Calculated properties

At the PBEsol+SOC level, Cu6InSn (P4/mmm) (1 + 1 superlattice) shows an average DOS within approximately ±0.4 eV of the Fermi level of 0.282 states/eV per atom.
At the LDA level, tetragonal FeRuSi₄ (No. 123) (1/1 superlattice) shows an average DOS within approximately ±0.4 eV of the Fermi level of 0.348 states/eV per atom.
Experimentally, Mn2CoGa (F-43m) has a saturation moment per atom of 0.505 μB (polycrystal, SQUID magnetometry at 5 K in 5 T). At the r2SCAN level, cubic Mn₂CoGa (No. 216) (remark: doubtful: the run may have ended in a false, metastable or unconverged electronic or spin state) shows a total magnetic moment per atom of 2.00 Bohr magnetons per atom.
According to r2SCAN, monoclinic Zr₃Pt₂Ni (No. 11) has a mean nearest-neighbour (NN) distance of zirconium for a coordination number of 7 of 2.802 angstrom.
In the lab, Cr3Ge (A15, Pm-3n) shows a band gap of 0 eV (a metal, no gap). According to optB86b-vdW, hexagonal Cr₃Ge (No. 194) has a calculated bandgap energy of 0.00 eV.
According to PBEsol, monoclinic ordered Mo₀.₅W₀.₅Si₀.₅Ge₁.₅ (No. 8) (2/2 superlattice) has a bulk modulus B0 of 195 GPa.
According to HSE06+D3(BJ), HfVSe4 (P-3m1) (1 + 1 superlattice) has a highest spin magnetic moment among all atomic sites of 1.364 Bohr magnetons.
According to mBEEF, tetragonal Pd₄NiCu₃ (No. 123) has a total magnetic moment per atom of 0.20 Bohr magnetons per atom.
At the PET-MAD-S 1.6 (machine-learned potential) level, Pb3SeSI2 (Cm) (1 + 1 superlattice) shows a modulus of rigidity (Hill average) of 8.98 GPa, an aggregate Young's modulus Y (VRH) of 22.98 GPa, a highest Γ-point phonon frequency of the simulation cell of 200.1 cm⁻¹, a Poisson's ratio (Voigt–Reuss–Hill average) of 0.280, a polycrystalline longitudinal sound velocity of 2.149 km/s and a polycrystalline transverse sound velocity of 1.188 km/s.
At the SevenNet-0 (machine-learned potential) level, tetragonal ordered Hf₁.₅Zr₁.₅Ru₂Ir (No. 123) (1/1 superlattice) shows a bulk modulus B0 of 192 GPa.
According to BLYP, orthorhombic TiCrAu₁₀ (No. 47) (1/1 superlattice) has an average DOS within approximately ±0.4 eV of the Fermi level of 0.588 states/eV per atom, a degree of spin polarisation around EF of 18.42 % and a highest spin magnetic moment among all atomic sites of 3.864 Bohr magnetons.
At the LAK level, hexagonal Y₂N (No. 186) shows an average DOS within approximately ±0.4 eV of the Fermi level of 0.710 states/eV per atom.
At the r2SCAN level, tetragonal RhAuCd₂In₂ (No. 123) (4/4 superlattice) shows a volumetric mass density of 9.418 g/cm3, an average nearest-neighbor distance of 2.744 angstrom, an a of 4.495 angstrom, a lattice parameter c of 26.33 angstrom, a mean nearest-neighbour (NN) distance of indium for a coordination number of 10 of 3.044 angstrom and a mean nearest-neighbour (NN) distance of cadmium for a coordination number of 10 of 3.045 angstrom.
At the LAK level, cubic Fe₂CoGe (No. 216) shows an average DOS within approximately ±0.4 eV of the Fermi level of 0.648 states/eV per atom, a degree of spin polarisation around EF of -48.21 % and a highest spin magnetic moment among all atomic sites of 2.879 Bohr magnetons.
At the RPA@r2SCAN level, tetragonal RuSn₂ (No. 140) shows a ΔHf of -0.20 eV/atom.
According to r2SCAN+D3(BJ), monoclinic MoTaO₄ (No. 10) has a total magnetic moment per atom of 0.50 Bohr magnetons per atom.